DFT results

Q: What does HSE06 hybrid DFT give for a neutral V_Ru center (site 3 of 3) in TaRu3 (#12) (supercell size: 32 atoms)?
A: The DOS within ~0.4 eV of EF is 0.787 states/eV per atom.

Task: estimate the DFT (PBEsol) result for the Ta5Mo4Co (110) surface (#123) (film thickness 9.0 Å).
Answer: DOS within ~0.2 eV of EF 0.841 states/eV per atom

Task: estimate the GW (G₀W₀@r²SCAN) result for S substituting for O (site 1 of 3) in PbSnO3 (C2/c) (1 in 24).
Answer: theoretical widest DOS gap near the Fermi level EF 2.588 eV and theoretical E_LUMO − E_HOMO 2.588 eV
As measured, undoped PbSnO3 (Fd-3m) has a band gap of 2.8 eV (powder, UV-vis diffuse reflectance).

Task: estimate the DFT (PBEsol) result for the FeCoPdNi (110) surface (#99) (film thickness 3.6 Å) (remark: doubtful).
Answer: spin polarization ratio near the Fermi energy -58.09 %

Q: What does DFT (PBEsol) give for BaSn2Te3 (#164)?
A: The single-crystal elastic constant C13 is 33.43 GPa, the single-crystal elastic constant C33 is 63.36 GPa, the single-crystal elastic constant C44 is 38.89 GPa, the Voigt-Reuss-Hill Poisson ratio ν_VRH is 0.262, the polycrystalline longitudinal sound velocity is 3.439 km s⁻¹ and the isotropic aggregate VS is 1.954 km s⁻¹.

Q: What does HSE06 hybrid DFT give for a neutral S-on-W antisite in a sheet of WMoS4 (24-atom cell)?
A: The CBM depth below vacuum is 5.16 eV.

Q: What does DFT (PBEsol) give for the (110) surface of Pd2GeSi (P4mm) (14.5 Å film)?
A: The DOS within ~0.2 eV of EF is 0.237 states/eV per atom.

Q: What does DFT (PBEsol) give for YbAuSb (P63mc) (remark: doubtful: the average over energy may be far from the value at the Fermi level itself, and can even change the other way)?
A: The DOS within ~0.2 eV of EF is 0.484 states/eV per atom.